First-principles data

Calculations on Zn2SeTe in P3m1 with DFT (PBE) yield a hole mass (harmonic mean over directions) of 0.195 m_e, a shear modulus (Hill average) of 23.44 GPa, a Young's modulus (Hill average) of 60.52 GPa, an elastic constant C11 of 81.31 GPa and an elastic constant C12 of 35.16 GPa.
When SiO2 (quartz, P3121) is measured, the mean surface energy is 0.78 J/m² (powder). Calculations on alpha-quartz silica(0001) (slab thickness = 10.9 Å) with PET-OMAD-S (machine-learned potential) yield a surface energy of 2.3 J/m2.
With LDA (VWN), we obtain for a nitrogen dopant on an oxygen site (site 4 of 4) in rhombohedral ordered Cd0.25Zn0.75O in R3m, rhombohedral (N doping level: 25%) (remark: doubtful) a net spin moment of the cell of 0.128 μB and a largest spin moment on one atom of 0.051 μB.
With DFT (PBE), we obtain for WC-type zirconium monotelluride a density of states within about 0.4 eV of the Fermi level of 0.286 states/eV per atom, a shear modulus (Hill average) of 56.28 GPa, a Young's modulus (Hill average) of 141.0 GPa, an elastic constant C11 of 130.4 GPa, an elastic constant C12 of 57.50 GPa and an elastic constant C13 of 79.91 GPa.
Experimentally, NiSi2 (Fm-3m) has a work function of 5.03 eV. With rev-vdW-DF2, we obtain for the (111) surface of NiSi2 in Fm-3m (15.6 Å film) a work function of 4.8 eV.
Experiment gives Ta2O5 (phase not stated) an electron affinity of 3.3 eV. With vdW-DF2, we obtain for the (010) surface of Ta2O5 in Cmmm (13.1 Å film) an electron affinity of 4.7 eV.
As measured, MoSeS (P3m1) has an optical gap of 1.78 eV (film, 1 layer, 0 K, photoluminescence of the neutral exciton). Calculations on bulk Janus 3R-molybdenum sulfide selenide with DFT-LDA yield a calculated band gap of 0.6 eV.
Calculations on tetragonal cupric oxide in P42/mmc, tetragonal with DFT (PBEsol) yield a density of states within about 0.2 eV of the Fermi level of 0.560 states/eV per atom and a mean Fermi velocity of 2.962 10⁵ m/s.
Calculations on a neutral Ga-on-B antisite (site 2 of 2) in AlGaB2P4 in P3m1 (32-atom cell) with DFT (PBEsol) yield a mean outward shift of the defect site's first shell of neighbours of 0.221 Å and a largest shift of a host atom of 0.367 Å.
Calculations on an antimony dopant on a silicon site (3-fold site) in trigonal Si2CGe in P3m1, trigonal (on 1 of 18 sublattice sites) with PW91 (remark: doubtful: it includes the strain energy of another functional's geometry) yield a substitution energy of 0.7 eV.
Calculations on the (110) surface of rock-salt NaCl in Fm-3m (18.1 Å film) with DFT (PBE) yield a mean distance to the nearest neighbour of 2.792 Å, a distance between the film's outermost nuclei of 16.14 Å and a shortest distance between two atoms of 2.712 Å.
Calculations on a neutral Zn vacancy in Zn2SiO4 in I-42d (28-atom cell) with DFT (PBEsol) yield a largest spin moment on one atom of 0.181 μB.